Computed values

1. Se4 Sn1 Ta1, ultrathin sheet: WC density of states N(E) averaged over approximately EF ± 0.2 eV 0.442 states/eV per atom
2. ordered AlSb0.25P0.75 (P-43m), -1% uniaxial strain along [001]: AM05 (remark: without LO-TO splitting) top zone-centre optical mode 405 cm^-1
3. Nb1 Rb3 Se4 (I-42m): PW91 theoretical VBM–CBM gap 2.06 eV
4. TiCoNiSi6 (I4mm), +1.5% uniaxial strain along [100]: GGA-PBE (remark: doubtful: the k-mesh, or the interpolation on it, may be too coarse) density of states N(E) averaged over approximately EF ± 0.2 eV 0.358 states/eV per atom
5. Pb3 S2 Se1 (P-3m1), -2% biaxial strain in the (0001) plane: GGA-PBEsol energy difference ΔE with respect to the unstrained lattice 5.508 meV atom⁻¹, direction-averaged in-plane stress σip (positive for tension) -1.644 GPa
6. Pb4 Se1 Sn1 Te4 (Imm2), +1.2% uniaxial strain along [001]: PET-OMat-S (machine-learned potential) atomic volume 34.1 Å³/atom
7. In3 N7 Sc4 (C2/m): r2SCAN+D3(BJ) atomic volume 11.8 Å³/atom
8. fcc Ru: WC density of states N(E) averaged over approximately EF ± 0.4 eV 1.076 states/eV per atom, maximum phonon frequency at Γ (simulation cell) 154.5 cm^-1
9. TiAg (P4/nmm): LDA density of states N(E) averaged over approximately EF ± 0.2 eV 0.538 states/eV per atom, mean Fermi speed 4.358 10⁵ m/s
10. rock-salt TiN (Fm-3m), +2.4% biaxial strain in the (111) plane: GGA-PBEsol lattice parameter along the a axis 4.251 angstrom, calculated density 5.355 g/cc, average distance from each atom to its closest neighbor 2.126 angstrom, smallest first-neighbour distance of titanium 2.126 angstrom, maximum first-shell Ti–neighbour separation r_max 2.126 angstrom, ε⊥ (normal to the (111) plane) -1.644 %; vs experiment: unstrained TiN (Fm-3m): a = 4.24 Å; unstrained TiN (cubic, Fm-3m): density = 5.39 g/cm³ (298 K, from lattice constants)
11. ordered Sn0.125Ge0.625Si0.25 (R3m), at 4.5 GPa: GGA-PBE atomic volume 22.9 Å³/atom
12. ordered NiGe0.25Si0.75 (R3), -3.6% biaxial strain in the (0001) plane, other dimensions held: GGA-PBE average distance from each atom to its closest neighbor 2.328 angstrom, smallest first-neighbour distance of germanium 2.410 angstrom, maximum first-shell Ge–neighbour separation r_max 2.442 angstrom
13. Ba2 O6 Sn1 Ti1 (P4/mmm): AM05 average electron effective mass 0.39 m₀
14. NiSi2 (Fm-3m), +1.5% biaxial strain in the (001) plane: LDA (remark: without LO-TO splitting) top zone-centre optical mode 359 cm^-1
15. As2 Cd4 S1 (P3m1), -2% biaxial strain in the (0001) plane: GGA-PBEsol lattice parameter along the a axis 4.364 angstrom, c-axis lattice parameter 11.78 angstrom, calculated density 5.396 g/cc, average distance from each atom to its closest neighbor 2.502 angstrom, smallest first-neighbour distance of arsenic 2.464 angstrom, maximum first-shell As–neighbour separation r_max 2.892 angstrom
16. Ge1 Si5 (Imm2): GGA-PBEsol ΔHf 0.00 eV per atom
17. rhombohedral BiAlO3: r²SCAN theoretical VBM–CBM gap 3.38 eV
18. ordered Hf0.25Zr0.75N (P-6m2): PET-OMat-S (machine-learned potential) atomic volume 12.0 Å³/atom
19. Si (Ia-3), -1.5% biaxial strain in the (001) plane: LDA (remark: without LO-TO splitting) top zone-centre optical mode 481 cm^-1; vs experiment: unstrained Si (Fd-3m): highest zone-centre phonon = 520 cm⁻¹ (Raman scattering)
20. Ag1 Li1 O1 (Cmme): GGA-PBEsol maximum phonon frequency at Γ (simulation cell) 762.8 cm^-1
21. ordered Mg0.25Zn0.75O (P3m1), at 3 GPa: rigid-ion Morse (force field) atomic volume 11.5 Å³/atom
22. S2 Se1 Te1 Zn4 (P3m1): r²SCAN theoretical direct band gap 0.770 eV
23. B2 LaMg, +1% biaxial strain in the (110) plane: GGA-PBE atomic volume 31.7 Å³/atom; vs experiment: unstrained LaMg (Pm-3m): volume = 31.29 Å³/atom (diffraction)
24. Al1 Ga1 P1 Sb1 (Pmm2): r²SCAN lowest zone-center optical phonon frequency (negative if imaginary) 83.42 cm^-1
25. Ba2 O6 Pb1 Zr1 (P4/mmm), +1% uniaxial strain along [001]: GGA-PBEsol average electron effective mass 0.20 m₀
26. CdZnSSe (P3m1), at 2 GPa: Stillinger-Weber (force field) lowest zone-center optical phonon frequency (negative if imaginary) 57.54 cm^-1
27. As2 Ga4 P1 Sb1 (Cm): GGA-PBEsol ΔHf -0.25 eV per atom
28. O4 Si1 Ti1 (F-43m): GGA-PBE atomic volume 20.9 Å³/atom
29. Hf1 O6 Sr2 Zr1 (Amm2), started as Cm: MACE-MPA-0 (machine-learned potential) atomic volume 14.6 Å³/atom
30. Mn3 Se2 (P4mm): r²SCAN density of states N(E) averaged over approximately EF ± 0.2 eV 0.429 states/eV per atom, spin polarisation near the Fermi level -94.24 %, maximum local spin moment 4.214 μB
31. rock-salt NaI, +2.4% biaxial strain in the (001) plane: LDA atomic volume 32.0 Å³/atom; vs experiment: unstrained NaI (Fm-3m): volume = 33.90 Å³/atom (diffraction)
32. CdSbSnBr (Pmmn), +1.5% uniaxial strain along [010], other dimensions held: r²SCAN density of states N(E) averaged over approximately EF ± 0.2 eV 0.248 states/eV per atom